DFT results

wurtzite CdSe (P63mc), -0.75% uniaxial strain along [11-20] | SOGGA | calculated VBM–CBM gap 0.56 eV; vs experiment: unstrained CdSe (P63mc): band gap = 1.8 eV (0 K)
orthorhombic NiMnO2 (Cmmm) | DFT-PBEsol | calculated VBM–CBM gap 0.00 eV
rhombohedral AlGaZn3O6 (R3m) | BEEF-vdW | calculated VBM–CBM gap 1.38 eV
Ba2LaNbO6 (I4/m), +1.6% uniaxial strain along [100], other dimensions held | revM11 | calculated VBM–CBM gap 10.20 eV
tetragonal NiMoHfSi2 (I-4m2) | GAM | calculated VBM–CBM gap 0.00 eV
monoclinic CsI2 (C2/m), +6.75% shear strain between [010] and [100] | GAM | calculated VBM–CBM gap 1.63 eV
β-ZrBaP2O8 | PBEsol0 | calculated VBM–CBM gap 6.50 eV
orthorhombic AlGa2As3 (F222) | DFT-PBEsol | calculated VBM–CBM gap 0.00 eV
tetragonal TiPbO3 | DD-r²SCANH | calculated VBM–CBM gap 3.19 eV
monoclinic AuAsO2 (P2_1/m), +1.6% biaxial strain in the (001) plane, other dimensions held | DFT-r2SCAN (remark: doubtful: this method may have relaxed the cell to another structure than the given one) | calculated VBM–CBM gap 1.29 eV
Na2SnGeCl6 (R3), -1% uniaxial strain along [1-100] | DFT-HSE06 | calculated VBM–CBM gap 4.62 eV
Au2SnBr6 (R-3), at 4 GPa | vdW-DF3-opt1 (remark: doubtful: the gap is so narrow that the bands may be crossed or inverted) | calculated VBM–CBM gap 0.07 eV
orthorhombic Ir5W3 (Amm2), on the lattice of V3Ir5 | DFT-r2SCAN | calculated VBM–CBM gap 0.00 eV
triclinic N (P-1) | GW (G0W0@r²SCAN) | calculated VBM–CBM gap 13.49 eV; vs experiment: N2 (Pa-3): optical gap = 8.5 eV (film, 6 K, VUV absorption)
scheelite VScO4 | mBJ | calculated VBM–CBM gap 3.23 eV; vs experiment: VScO4 (I41/amd): optical gap = 3.49 eV (77 K, lowest band of the luminescence excitation spectrum)
monoclinic BiCaBO4 (C2/m) | DFT-PBEsol (remark: doubtful: two programs disagree under PBEsol) | calculated VBM–CBM gap 3.38 eV